Calculated properties

Task: estimate the PBEsol result for In$_2$B$_2$P$_3$As (space group P3m1) (remark: doubtful: it relaxed to a cell whose proportions differ from the given one's by over 8%; without LO-TO splitting).
Answer: top optical phonon 831 cm-1

Task: estimate the PBEsol result for TiNiSi$_2$ (space group Pmmm) (at the lattice parameters of TiPtSi$_2$).
Answer: lowest optical phonon at the zone centre (negative if imaginary) -88.82 cm⁻¹

Task: estimate the r²SCAN result for Nb3SnTe6 (space group P6322).
Answer: density of states within about 0.4 eV of the Fermi level 0.469 states/eV per atom

Q: What does r²SCAN give for CoPt5 (space group C2/m) (at 16 GPa)?
A: The lattice constant a is 8.971 Å, the lattice constant b is 2.698 Å, the lattice constant c is 7.646 Å, the density is 20.50 g/cm³, the mean distance to the nearest neighbour is 2.651 Å and the mean distance from the Co site to its 12 nearest neighbours is 2.667 Å.

Q: What does r²SCAN give for HfTiO$_4$ (space group P$\bar{4}$2$_1$m) (remark: doubtful)?
A: The mean electron mass is 3.90 m_e.

Task: estimate the GLLB-SC result for tetragonal ZrO$_2$ (strained +1.5% in shear between [001] and [110]) (remark: doubtful).
Answer: hole mass (harmonic mean over directions) 1.832 m_e

Q: What does LDA give for Mg$_2$Ni$_2$Si$_3$ (space group C2/m) (uniaxial strain ε = +1% along [100])?
A: The density of states within about 0.2 eV of the Fermi level is 0.297 states/eV per atom.

Q: What does r2SCAN+D3(BJ)-ATM give for ScPtCuAl (space group F$\bar{4}$3m)?
A: The volume is 15.2 Å³/atom.

Task: estimate the TPSS result for VRh$_3$ (space group Pm$\bar{3}$m) ((111) plane strained biaxially by +2.4%).
Answer: volume 14.0 Å³/atom
As measured, unstrained VRh3 (Pm-3m) has a volume of 13.55 Å³/atom (diffraction).

Q: What does r2SCAN+D3(BJ) give for HfZr$_2$PtSe$_8$ (space group P1)?
A: The volume is 24.3 Å³/atom.

Q: What does BEEF-vdW give for CuFe$_2$Si (space group Fm$\bar{3}$m)?
A: The elastic Debye temperature is 419.4 K.

Q: What does r²SCAN give for ThRhAs (space group P-42m)?
A: The reflectance at 589 nm is 46.57 %, the refractive index at 589 nm is 3.805, the extinction coefficient at 589 nm is 2.324, the refractive index at 193 nm is 1.540 and the extinction coefficient at 193 nm is 2.495.

Q: What does HSE06 give for CsKLaBiSe4 (space group P2/m)?
A: The energy of formation is -1.41 eV/atom.

Q: What does vdW-DF3-opt2 give for cubic BaSi$_2$?
A: The energy of formation is -0.41 eV/atom.
When BaSi2 (Pnma) is measured, the formation enthalpy is -140 kJ/mol, or -0.484 eV/atom (powder, Knudsen effusion vapour pressures).

Q: What does HSE06 give for CuBiTe (space group C2/c) (on the lattice of AuBiTe)?
A: The calculated smallest direct gap is 0.652 eV.

Task: estimate the LDA result for GaBiS$_2$ (space group R$\bar{3}$m) (remark: without LO-TO splitting).
Answer: top optical phonon 216 cm-1

Task: estimate the PET-OMat-S (machine-learned potential) result for Ru3Al2Co7 (space group P3m1).
Answer: lowest optical phonon at the zone centre (negative if imaginary) 41.14 cm⁻¹

Task: estimate the PBEsol result for Ba$_4$AgAu$_2$Bi (space group R3m) (50% unlike-species pairs, R3m ordering).
Answer: volume 32.5 Å³/atom

Q: What does PET-OMat-S (machine-learned potential) give for Ta$_4$SiC$_2$P (space group P$\bar{6}$m2) (remark: without LO-TO splitting)?
A: The top optical phonon is 625 cm-1.

Task: estimate the HSEsol result for ZnLuAlSe4 (space group I-4) (at 1 GPa).
Answer: calculated smallest direct gap 2.848 eV and median energy of the optical transitions 5.689 eV

Task: estimate the PET-MAD-S 1.6 (machine-learned potential) result for Mg$_4$ZnS$_5$ (space group R$\bar{3}$m).
Answer: shear modulus (Hill average) 48.56 GPa, Young's modulus (Hill average) 122.1 GPa, elastic constant C11 152.6 GPa, elastic constant C12 52.60 GPa, elastic constant C13 46.45 GPa and elastic constant C33 158.9 GPa

Task: estimate the HSE12s result for ScIr$_2$Ga$_4$ (space group R$\bar{3}$m).
Answer: calculated band gap 0.00 eV

Q: What does BEEF-vdW give for ZnSnSb2 (space group I-42d) (+1.5% uniaxial strain along [100])?
A: The energy relative to the unstrained cell is 0.838 meV/atom and the uniaxial stress, positive in tension is 0.572 GPa.

Q: What does r²SCAN give for Ni7Pt2 (space group P-31m)?
A: The calculated band gap is 0.00 eV.